Calculated properties

We ran DFT (PBEsol) on Ba2TiPbO6 (space group Fm-3m) (remark: without LO-TO splitting) and found that its highest phonon wavenumber at q = 0 (without LO–TO splitting) is 731 cm-1.
When ZnCo2Ge (space group Fm-3m) is calculated with DFT (PBEsol), the DOS within ~0.2 eV of E_F is 0.648 states/eV per atom, the ⟨v_F⟩ is 2.663 10⁵ m/s, the electron spin polarization in an energy window around E_F is 21.08 %, the maximum local spin moment is 0.099 μ_B, the direction-averaged ω_p is 4.248 eV and the direction-averaged ρλ is 11.80 10⁻¹⁶ Ω m².
When Nb2RuCo (space group P4/mmm, #123) is calculated with DFT (PBEsol) (remark: not the ground state), the volume is 15 A^3/atom.
When InAlSb2 (space group P3m1, #156) (-1.5% equibiaxial strain in (0001), other strain components zero) is calculated with DFT (LDA), the calculated bandgap is 0.4 eV.
We ran HSE06@PBE on an ultrathin sheet of Bi2S3 and found that its ionisation energy is 6.9 eV.
When 4H-SiC (+3% equibiaxial strain in (0001)) is calculated with DFT (PBE) (remark: without LO-TO splitting), the highest phonon wavenumber at q = 0 (without LO–TO splitting) is 869 cm-1. In experiments on unstrained SiC (3-layer polytype, F-43m), the highest zone-centre phonon is 795 cm⁻¹ (Raman).
We ran DFT (r2SCAN) on Pb3ZrTi2O9 (space group Cmmm) (at 8 GPa) and found that its harmonic mean of the directional hole effective masses is 0.472 mₑ.
We ran DFT (PBE) on SnAs (space group Fm-3m, #225) (at the lattice parameters of SnP) and found that its DOS within ~0.2 eV of E_F is 0.300 states/eV per atom and its ⟨v_F⟩ is 15.35 10⁵ m/s.